Calculated properties

Compound & Space group & Case & Method & Remark & Result & observed \\
\hline
Ga$_2$TeSe & P-6m2 & - & PET-OMat-S+D3(BJ) (machine-learned potential) & - & elastic constant C44 9.37 GPa; Poisson's ratio (Hill average) 0.257 & - \\
CuZnO2 & P3m1 & - & DFT (LDA) & doubtful: it includes the strain energy of another functional's geometry & formation energy -1.11 eV per atom & - \\
La$_2$Ir$_4$Si$_4$ON & P4/mmm & - & MS1 & - & density of states within about 0.4 eV of the Fermi level 0.324 states/eV per atom & - \\
Tl2VSCl5 & I4mm & +2% biaxial strain in the (001) plane & hybrid DFT (HSE06) & - & calculated smallest direct gap 2.055 eV; energy relative to the unstrained cell 0.902 meV/atom; mean in-plane stress, positive in tension 0.306 GPa & - \\
PtSn$_4$ & Ccce & [010], [001] shear strain component = +0.75% & r2SCAN+D3(BJ) & - & density of states within about 0.2 eV of the Fermi level 0.276 states/eV per atom; energy relative to the unstrained cell 0.126 meV/atom; shear stress 0.208 GPa & - \\
cubic perovskite CsMnCl$_3$ & - & - & DFT (r2SCAN) & - & volume 26.5 Å³ per atom & CsMnCl3 (R3m): volume = 28.11 Å³/atom (diffraction) \\
Hg3ZnS2Te2 & P3m1 & - & DFT (r2SCAN) & - & formation energy -0.32 eV per atom & - \\
Hg3Zn3SSe5 & P3m1 & +1.2% biaxial strain in the (0001) plane & DFT (r2SCAN) & doubtful: the gap is so narrow that the bands may be crossed or inverted & calculated band gap 0.07 eV & - \\